First-principles data

## TiWMoMn (space group F4̄3m)
DFT (r2SCAN) results
magnitude of the Ti spin magnetic moment with spin-orbit coupling: 0.44 Bohr magnetons
magnitude of the W spin magnetic moment with spin-orbit coupling: 0.34 Bohr magnetons
magnitude of the Mo spin magnetic moment with spin-orbit coupling: 0.20 Bohr magnetons
magnitude of the Mn spin magnetic moment with spin-orbit coupling: 1.59 Bohr magnetons
total spin moment M_spin with spin–orbit coupling (SOC): 0.75 μB per formula unit

## Ruddlesden-Popper Sr₂SnO₄ (space group I4/mmm)
hybrid DFT (HSE06) results
calculated minimum direct energy gap: 4.89 eV
calculated energy gap including spin-orbit interaction: 4.51 eV
calculated min. direct gap (incl. SOC): 4.88 eV
experimental value: Sr2SnO4 (Cmce): optical gap 4.6 eV (roughly, at an unstated temperature, by optical absorption)

## TlNiIO₆ (space group P312)
DFT (r2SCAN) results
net magnetization: 0.00 μB per atom

## Ag2SbS3 (space group Immm)
DFT (r2SCAN) results
wavelength of the reflectance dip: 740 nm
R at the reflectance dip: 32 %